[r²SCAN] SnS2 (I-42d): relative permittivity εr (electronic contribution, averaged over directions) = 5.028, directionally averaged long-wavelength refractive index = 2.242, optical anisotropy Δn (ne − no) = 0.070 [experiment: SnS2 (CdI2 type, P-3m1): refractive index 2.72 (single crystal, at 2100 nm, in the basal plane, 300 K, reflectivity), size of the birefringence 0.69 (single crystal, at 690 nm); SnS2 (P-3m1): electronic permittivity 7.6 (in the basal plane)]
[PET-MAD-S 1.6 (machine-learned potential)] In4P3As (P3m1): elastic stiffness coefficient c44 = 23.89 GPa, ν (Hill average) = 0.301, empirical Vickers hardness estimate = 4.339 GPa, aggregate compressional wave velocity VP = 4.524 km s⁻¹, transverse acoustic velocity vT in polycrystalline form = 2.413 km s⁻¹, θD from the mean sound velocity = 269.6 K
[LDA] SrMg2Ti2O7 (Imm2): theoretical minimum vertical band gap = 2.858 eV
[HSE03] HfZrSb (C2/c): volume per atom = 22.2 Å³ per atom
[EAM (force field)] Ni3Pb (P6_3/mmc) (remark: doubtful: it relaxed to a cell whose proportions differ from the given one's by over 8%): volume per atom = 16.6 Å³ per atom
[PET-MAD-S 1.6+D3(BJ) (machine-learned potential)] Fr2Rb2Ag4TeSe3 (Cm): K0 = 28 GPa
[HSE06] HfCdGa2 (P4/mmm): lowest q = 0 optical phonon frequency ν_opt (minus sign if imaginary) = 102.4 cm⁻¹
[HSE06] TaRh2Cu (Fm-3m): E_form = -0.63 eV atom⁻¹
[r²SCAN] ScIn3GaN5 (R3m): a = 3.449 angstrom, unit-cell edge length c = 42.25 angstrom, theoretical density = 6.055 g/cm³, mean nearest-neighbour (NN) spacing = 2.075 angstrom
[MACE-MPA-0+D3(BJ) (machine-learned potential)] ZnSc2GeO6 (P-3m1): lowest q = 0 optical phonon frequency ν_opt (minus sign if imaginary) = -44.16 cm⁻¹
[HSE06] SrCu2P (I-4m2): theoretical electronic band gap = 0.00 eV
[r²SCAN] bixbyite indium oxide, biaxial ε∥ = +3%, (111) plane: a = 10.27 angstrom, theoretical density = 6.826 g/cm³, mean nearest-neighbour (NN) spacing = 2.150 angstrom, shortest O–neighbor distance in the first coordination shell = 2.112 angstrom, largest O–ligand distance in the first coordination shell = 2.274 angstrom, out-of-plane strain normal to (111) = -2.812 % [experiment: unstrained In2O3 (D5_3, Ia-3): density 7.179 g/cm³; unstrained In2O3 (cubic, Ia-3): a = 10.14 Å]
[HSE06] NaMg2InSe4 (I-42m): E_form = -1.17 eV atom⁻¹
[PET-OMat-S (machine-learned potential)] La2PtCuN (P4/mmm): E_form = -0.87 eV atom⁻¹
[PBEsol] NbVN2 (P3m1), constrained to the NbAlN2 lattice: electronic DOS in a window of about ±0.2 eV centered on the Fermi energy = 0.650 states/eV per atom, mean magnitude of the group velocity on the Fermi surface = 2.741 10⁵ m/s, ħω_p (directional average) = 3.513 eV, basal-plane Drude plasma energy ħω_p = 3.281 eV, c-axis Drude plasma frequency = 3.937 eV, direction-averaged ρλ = 12.93 10⁻¹⁶ Ω m²
[PET-OMat-S (machine-learned potential)] Hf2MoAl3 (R-3m): E_form = -0.39 eV atom⁻¹
[PET-OMAD-S (machine-learned potential)] LaAgW2O8 (silver lanthanum tungstate) (I-4): volume per atom = 14.0 Å³ per atom
[HSE06] PbZn3Hg2S5Se (Cm): theoretical minimum vertical band gap = 1.738 eV
[r2SCAN+rVV10] PbGeO4 (I41md): volume per atom = 11.5 Å³ per atom
[PBEsol] K2LuAlO4 (P2/m): transverse acoustic velocity vT in polycrystalline form = 3.410 km s⁻¹, θD from the mean sound velocity = 477.7 K
[r²SCAN] La2CuZnAl6 (P4mm) (remark: doubtful: two programs disagree under PBEsol): mean bond length between the Zn site and its 5 nearest neighbours = 2.548 angstrom
[PBEsol] Ti2Cd (C2/m): volume per atom = 17.6 Å³ per atom [experiment: Ti2Cd (I4/mmm): volume 18.36 Å³/atom (diffraction)]
[MACE-MPA-0 (machine-learned potential)] TiMnPb (P6_3/mmc): elastic stiffness coefficient c44 = 37.79 GPa, ν (Hill average) = 0.319, aggregate compressional wave velocity VP = 3.783 km s⁻¹, transverse acoustic velocity vT in polycrystalline form = 1.951 km s⁻¹, θD from the mean sound velocity = 246.3 K
[r²SCAN] InCdBiCl6 (P312): static εr = 15.1